{"formula": "Pd2Co3Ni2", "sg": "R3m, no. 160", "xc": "r2SCAN", "volume [Å³/atom]": 12.1}
{"formula": "IrMn2Al3", "sg": "P4/mmm, no. 123", "xc": "PBEsol", "density [g/cm³]": 8.339, "mean distance to the nearest neighbour [Å]": 2.538, "lattice constant a [Å]": 2.920, "lattice constant c [Å]": 8.948, "mean distance from the Ir site to its 8 nearest neighbours [Å]": 2.577}
{"formula": "CdTiTeO6", "sg": "P-31m, no. 162", "xc": "SevenNet-l3i5 (machine-learned potential)", "formation energy [eV/atom]": -1.58}
{"formula": "SrYNaSe3", "sg": "Cmcm, no. 63", "xc": "PET-OMAD-S (machine-learned potential)", "volume [Å³/atom]": 25.8}
{"formula": "CO2", "sg": "P4_2/mnm, no. 136", "case": "at 2 GPa", "xc": "HSE06+D3", "remark": "doubtful: two programs disagree under rVV10", "change in volume [%]": -14.91}
{"formula": "Ge3Pb5", "sg": "Fmm2, no. 42", "xc": "PET-MAD-S 1.6 (machine-learned potential)", "bulk modulus [GPa]": 42}
{"formula": "EuCo4P3", "sg": "P4/mmm, no. 123", "case": "biaxial ε∥ = +1%, (001) plane", "xc": "HSE06", "magnetic moment [μB/atom]": 0.85}
{"formula": "Ba2CaAu", "sg": "Pmmn, no. 59", "case": "ε_biax = -2.4% in the (100) plane, all other strains zero", "xc": "r2SCAN", "mean distance to the nearest neighbour [Å]": 3.152, "shortest distance from Ca to its first shell of neighbours [Å]": 2.940, "longest distance from Ca to its first shell of neighbours [Å]": 2.940}
{"formula": "Mn2O3", "sg": "Ia-3", "xc": "MACE-MPA-0 (machine-learned potential)", "elastic constant C11 [GPa]": 182.8, "elastic constant C12 [GPa]": 120.5, "elastic constant C44 [GPa]": -262.1}
{"formula": "Hf3FeCo2", "sg": "P-3m1, no. 164", "case": "strained +2.25% in shear between [11-20] and [1-100]", "xc": "MACE-MPA-0 (machine-learned potential)", "energy relative to the unstrained cell [meV/atom]": 1.549, "shear stress [GPa]": 1.416}
{"formula": "CsNaHgBi", "sg": "R3m, no. 160", "xc": "PET-OMat-S (machine-learned potential)", "remark": "without LO-TO splitting", "highest zone-center phonon [cm-1]": 160}
{"formula": "Zr2Mn3Sb4", "sg": "P2/m, no. 10", "xc": "PBE", "volume [Å³/atom]": 21.4}
{"formula": "PtZn", "sg": "Pmmn", "xc": "mBEEF", "volume [Å³/atom]": 14.2, "experiment": "PtZn (P4/mmm): volume 14.40 Å³/atom (diffraction)"}
{"formula": "NbHfPt2S8", "sg": "C2/m", "xc": "HSE12", "density of states within about 0.4 eV of the Fermi level [states/eV per atom]": 0.164}
{"formula": "Mn4Si7", "sg": "P-4c2", "case": "-0.8% uniaxial strain along [001]", "xc": "HSE06", "theoretical smallest direct gap [eV]": 1.550, "experiment": "Mn4Si7 (P-4c2): smallest direct gap 0.9 eV (film, optical absorption)"}
{"formula": "Bi6O8Se", "sg": "R-3", "case": "on the lattice of Bi6O8S", "xc": "LAK", "electron effective mass [m_e]": 0.47}
{"formula": "LiNbO3-type LiTaO3", "case": "+1% [1-100] uniaxial strain", "xc": "HSE06", "electron effective mass [m_e]": 0.96}
{"formula": "Cs2Cu2ZrTe4", "sg": "C222", "xc": "MACE-MPA-0 (machine-learned potential)", "volume [Å³/atom]": 35.9}
{"formula": "ScO2", "sg": "C2/m", "xc": "HSE06", "theoretical smallest direct gap [eV]": 5.407}
{"formula": "MoCr3Al2C2", "sg": "P3m1, no. 156", "case": "biaxial ε∥ = -0.5%, (10-10) plane", "xc": "r2SCAN+SOC", "theoretical band gap [eV]": 0.00}
{"formula": "HfMn2Cu", "sg": "P4/mmm, no. 123", "xc": "PBEsol", "volume [Å³/atom]": 13.9}
{"formula": "Rb3MnO4", "sg": "I-42m, no. 121", "xc": "r2SCAN", "electron effective mass [m_e]": 2.32}
{"formula": "high-temperature La2WO6", "case": "biaxial ε∥ = -0.75%, (001) plane", "xc": "MACE-MPA-0 (machine-learned potential)", "energy relative to the unstrained cell [meV/atom]": 1.105, "mean in-plane stress, positive in tension [GPa]": -1.525}
{"formula": "Cr6C5", "sg": "C2/m, no. 12", "xc": "PBEsol", "mean distance from the Cr site to its 5 nearest neighbours [Å]": 1.988}